r2SCAN+rVV10 predicts that TiTaCr$_4$ intermetallic (space group F$\bar{4}$3m) (-1% biaxial strain in the (110) plane) has a calculated bandgap of 0.00 eV.

HSE06 hybrid DFT gives TaAlSrBaO$_6$ (space group F$\bar{4}$3m) a calculated bandgap of 5.18 eV.

WC gives TiSi$_3$C$_4$ (space group P$\bar{4}$m2) (at 4 GPa) a calculated bandgap of 0.95 eV.

DFT-LDA gives BaAg$_3$Si (barium silver silicide) (space group R3m) a calculated bandgap of 0.00 eV.

HISS predicts that L10 IrTa has a calculated bandgap of 0.00 eV.

HSE06 hybrid DFT gives Cs$_2$GaF$_5$ (cesium gallium fluoride) (space group P4/mmm) a calculated bandgap of 7.61 eV.

MS1 predicts that Zr$_2$Br$_5$Cl (space group Amm2) has a calculated bandgap of 0.45 eV.

As measured, AlAgO2 (R-3m) has a band gap of 3.2 eV (3-layer polytype, powder, diffuse reflectance). B3PW91 gives delafossite AlAgO$_2$ (space group R$\bar{3}$m) a calculated bandgap of 3.18 eV.